Computed values

[DFT-r2SCAN] LiHoMgWN4 (I-4): electronic permittivity = 5.35, lowest optical vibration at Γ = 123 cm⁻¹, highest vibration at Γ, with the longitudinal shift = 912 cm⁻¹, mean frequency of the polar vibrations = 246 cm⁻¹
[r2SCAN+rVV10] CsTi3Te3 (P63/m): plasma frequency along a = 0.53 eV, plasma frequency along b = 0.53 eV, plasma frequency along c = 1.91 eV, highest plasma frequency = 1.91 eV, ratio of the highest to the middle plasma frequency = 3.6
[DFT-PBEsol] CaY3Si8 (P6/mmm): formation energy = -0.56 eV/atom
[r2SCAN+rVV10] NdYIn2O6 (P31m): shear modulus = 61 GPa, Young's modulus = 161 GPa
[r2SCAN+rVV10] ZrPt3 (P63/mmc): shear modulus = 100 GPa, Young's modulus = 265 GPa
[PBEsol+U] KBa7Fe2Ti3Nb3O24 (R3m): static dielectric constant = 141.9
[DFT-r2SCAN] Fe3Rh2Ir3 (P4/mmm), (104) surface: surface energy = 2.29 J/m2
[r2SCAN+rVV10] OsTe3 (Pnnm): net magnetic moment = 0.00 μB/atom
[DFT-r2SCAN] TlAcO3 (101) surface (P21/m): surface energy = 0.56 J/m2
[DFT-r2SCAN] Zr2InN (P63/mmc): phonon-limited resistivity at 300 K = 31.5 μΩ cm
[r2SCAN, Reuss's bound at 300 K] TbReCo (Imma): Reuss bulk modulus at 300 K by r2SCAN = 138.1 GPa
[DFT-r2SCAN] Pb2GaSbSe5 (Pnma): density = 6.30 g/cm³, energy above competing phases = 22 meV/atom, cohesive energy = 3.19 eV/atom
[r2SCAN+D4] 1T-germanium ditelluride (10-11) surface: surface energy = 0.21 J/m2
[DFT-r2SCAN] MnCo3 (P4/mmm), (100) surface: surface energy = 2.47 J/m2
[r2SCAN+rVV10] CsSrAsSe4 (P21): volume = 32.8 Å³/atom
[PBE0] CaCl2 (Fm-3m): formation energy = -2.54 eV/atom; vs measured: CaCl2 (Pnnm): formation enthalpy = -795.8 kJ/mol, or -2.749 eV/atom
[DFT-r2SCAN] Hf2CN (Fd-3m): net magnetic moment = 0.00 μB/atom
[r2SCANh] NiV2O6 (P21/c): largest atomic moment = 1.65 μB, magnetisation = 0.00 T, lead of parallel spins over the best other order = -4 meV per magnetic atom
[DFT-r2SCAN] Co3Cu2Al9 (P63/mmc): density = 4.78 g/cm³, energy above competing phases = 64 meV/atom, cohesive energy = 4.19 eV/atom, states at Fermi level = 0.17 per eV per atom
[phonons at Γ and the response to a field (r2SCAN)] Cu2ZnTiTe4 (P-42m), temperature: 600, bands: hse06, carriers: holes, doping: 19: static permittivity, as AMSET was given it = 9.2, polar phonon's effective energy = 19 meV
[DFT-r2SCAN] Ca2Zr7O16 (P-1) (remark: without LO-TO splitting): highest zone-center phonon frequency = 817 cm-1
[r2SCAN+rVV10] Ba5P4 (Cmce): bulk modulus = 39 GPa
[r2SCAN+U] V2SiO4 (Fd-3m), temperature: 300 (remark: without scattering by spins): lattice thermal conductivity in its best direction at 300 K by the Boltzmann equation in r2SCAN+U = 35.87 W/(m K), mean lattice thermal conductivity with one isotope of each element at 300 K by the Boltzmann equation in r2SCAN+U = 35.94 W/(m K), lattice thermal conductivity along a at 300 K by the Boltzmann equation in r2SCAN+U = 35.87 W/(m K), lattice thermal conductivity along b at 300 K by the Boltzmann equation in r2SCAN+U = 35.87 W/(m K), lattice thermal conductivity along c at 300 K by the Boltzmann equation in r2SCAN+U = 35.87 W/(m K)
[DFT-r2SCAN] ScCoB4 (Pbam): formation energy = -0.65 eV/atom
[r2SCAN, with independent particles] Ir2TiAl (I4/mmm): film's extinction coefficient k at 365 nm = 3.32, film's refractive index n at 365 nm = 3.59
[r2SCAN+rVV10] TlCu3In6SiTe13 (P1): shear modulus = 14 GPa, Young's modulus = 37 GPa
[DFT-r2SCAN] scandium zirconate (P-1): density = 4.81 g/cm³, energy above competing phases = 21 meV/atom, cohesive energy = 7.31 eV/atom
[Boltzmann equation in r2SCAN, with Ti's mass set to 118.7] TiSn3O8 (Cmmm), temperature: 300, mass of: Ti, mass: 118.7: share of the lattice thermal conductivity that is tunnelling between modes at 300 K by the Boltzmann equation in r2SCAN, with one element's mass changed = 2.00 %, share of the heat-carrying phonons' scattering that is by four-phonon collisions at 300 K by the Boltzmann equation in r2SCAN, with one element's mass changed = 5.0 %, free path beyond which half of the heat is carried at 300 K by the Boltzmann equation in r2SCAN, with one element's mass changed = 50.2 nm, lattice thermal conductivity along a at 300 K by the Boltzmann equation in r2SCAN, with one element's mass changed = 20.42 W/(m K), lattice thermal conductivity along b at 300 K by the Boltzmann equation in r2SCAN, with one element's mass changed = 20.13 W/(m K), lattice thermal conductivity along c at 300 K by the Boltzmann equation in r2SCAN, with one element's mass changed = 27.30 W/(m K)
[r2SCAN, at 300 K with vibrations] orthorhombic calcium zirconate (Pnma): volume at 300 K with vibrations by r2SCAN = 13.04 Å³ per atom; vs measured: volume = 12.87 Å³/atom (diffraction)
[r2SCAN+rVV10] La3RuN4F (I4/mcm): volume = 14.9 Å³/atom
[DFT-r2SCAN] Hf2WOs (Fm-3m): root-mean-square Fermi velocity = 6.09 10⁵ m/s
[DFT-PBEsol] In3SeS3 (R3m), wavelength: 555, thickness: 200: yellowness b* = -9, chroma C* = 9, share of sunlight that a flat surface absorbs = 62 %, transmittance of daylight through a film 200 nm thick = 5 %, width of the hyperbolic range of photon energy = 0.82 eV, contrast of the reflectance between polarisations at 555 nm = 1 points